At the OFR2 level, Mn2O3 (Ia-3) shows a V/N of 10.3 Å3/atom. In the lab, it shows a volume of 10.44 Å³/atom (diffraction).
According to PET-OMat-S (machine-learned potential), AuAg4CuSn4 (Pm) (at 1 GPa) has a V/N of 21.7 Å3/atom.
At the r2SCAN+D3(BJ) level, F (Cmce) shows a V/N of 13.9 Å3/atom.
At the DFT-LDA level, PbB2F8 (P-3m1) shows a V/N of 11.7 Å3/atom.
According to hybrid DFT (HSE06), BaAg2SiS3Se (Cmm2) has a V/N of 24.1 Å3/atom.
According to GAM, In3GaAs2Sb2 (Pmm2) (+3% biaxial strain in the (001) plane) has a V/N of 34.1 Å3/atom.
At the MACE-MPA-0 (machine-learned potential) level, Ni4Pt4Cu (I4/mmm) ((110) in-plane biaxial strain of -3%) shows a V/N of 13.1 Å3/atom.
At the r2SCAN+D3(BJ) level, Ca2MgO3 (Immm) shows a V/N of 12.2 Å3/atom.
According to N12-SX, BaHgAsF (P4/nmm) (at p = 4.5 GPa) has a V/N of 21.6 Å3/atom.
At the rev-vdW-DF2 level, Nb2CS2 (R-3m) (+0.8% strain applied along the [11-20] axis) shows a V/N of 15.8 Å3/atom. As measured, unstrained Nb2CS2 (R-3m) has a volume of 15.76 Å³/atom (diffraction).
At the DFT (r2SCAN) level, B4P3Bi (Amm2) shows a V/N of 13.6 Å3/atom.
At the r2SCAN+rVV10 level, V3Co (Pm-3n) (-3% uniaxial strain along [001]) shows a V/N of 12.0 Å3/atom.
According to SevenNet-0 (machine-learned potential), Pb2HgSTe2 (I4/mmm) has a V/N of 32.8 Å3/atom.
According to DFT (PBEsol), MgBi2O4 (C2/m) has a V/N of 14.1 Å3/atom.
At the optPBE-vdW level, SeTe (C2/m) shows a V/N of 32.0 Å3/atom.
According to hybrid DFT (HSE06), ordered PbHf0.6Ti0.4O3 (R3m) (at p = 10 GPa) has a V/N of 12.7 Å3/atom.
According to PET-OMat-S+D3(BJ) (machine-learned potential), CdTe (R-3m) has a V/N of 31.4 Å3/atom. In experiments on CdTe (F-43m), the volume is 34.01 Å³/atom (diffraction).
At the DFT (r2SCAN) level, V4Pd (Fmmm) (at p = 12 GPa) shows a V/N of 12.9 Å3/atom.
According to r2SCAN+SOC, TiV2N (P4/nmm) has a V/N of 11.6 Å3/atom.
At the hybrid DFT (HSE06) level, Lu3Rh2Pt (P4/mmm) shows a V/N of 19.2 Å3/atom.
At the MACE-MPA-0 (machine-learned potential) level, Sr2TiBiO6 (R-3) shows a V/N of 14.2 Å3/atom.
At the DFT (PBEsol) level, Mg6TiO8 (Fm-3m) shows a V/N of 10.0 Å3/atom.
According to DFT-LDA, HfSe (P63/mmc) has a V/N of 18.3 Å3/atom.
At the PET-MAD-S 1.6+D3(BJ) (machine-learned potential) level, C4H9N5 (C2/c) ((001) in-plane biaxial strain of -1.5%) shows a V/N of 8.4 Å3/atom. Measurements on unstrained C4H9N5 (C2/c) find a volume of 8.69 Å³/atom (150 K, diffraction).